First-principles data

DyScCuAg₃ (P4mm, No. 99) was studied in DFT (r2SCAN) (remark: 4f levels left out), where its calculated band gap equals 0.00 eV. Within hybrid DFT (HSE06), Rb3TlF6 (R-3) is found to have a calculated band gap of 5.73 eV. Within hybrid DFT (HSE06), monoclinic InTaO₄ is found to have a calculated band gap of 5.25 eV. Within evGW0, Ba₂AgF₇ (P1̄, No. 2) is found to have a calculated band gap of 4.42 eV. As measured, PbBiO2Cl (alloy, I4/mmm) has a band gap of 2.55 eV (optical absorption edge). PbBiO₂Cl (I4mm, No. 107) was studied in hybrid DFT (HSE06), where its calculated band gap equals 2.80 eV. α-RbN₃ (I4/mcm, No. 140) was studied in hybrid DFT (HSE06), where its calculated band gap equals 5.60 eV. Within hybrid DFT (HSE06), Al₂O₂Te (Cmc2₁, No. 36) is found to have a calculated band gap of 1.52 eV. Within DFT-PBE, Ca2HgBr6 (P-31m) is found to have a calculated band gap of 1.56 eV. When NiBi (P63/mmc) is measured, the band gap is 0 eV (B8_1, a metal, no gap). NiAs-type NiBi was studied in DFT-PBE, where its calculated band gap equals 0.00 eV. Within hybrid DFT (HSE06), NaGe₂H₂(OH) (P3̄m1, No. 164) is found to have a calculated band gap of 1.93 eV. Within hybrid DFT (HSE06), Na₂InGaO₄ (I4̄, No. 82) is found to have a calculated band gap of 3.64 eV. In the lab, CuTeI (I41/amd) shows an optical gap of 1.4 eV (single crystal, 298 K, spectral reflectance). CuTeI (P2₁/c, No. 14) was studied in hybrid DFT (HSE06), where its calculated band gap equals 0.77 eV. Within DFT (r2SCAN), KCuCl2 (I-42m) is found to have a calculated band gap of 2.49 eV. Within hybrid DFT (HSE06), SrLuCuTe₃ (Cmcm, No. 63) is found to have a calculated band gap of 1.26 eV. K₃Cu₃P₂ (R3̄m, No. 166) was studied in hybrid DFT (HSE06), where its calculated band gap equals 2.07 eV. As measured, Pb2ScNbO6 (alloy, Pm-3m) has a band gap of 3.2 eV (optical absorption edge). Within hybrid DFT (HSE06), Pb₂ScNbO₆ (R3m, No. 160) is found to have a calculated band gap of 4.05 eV.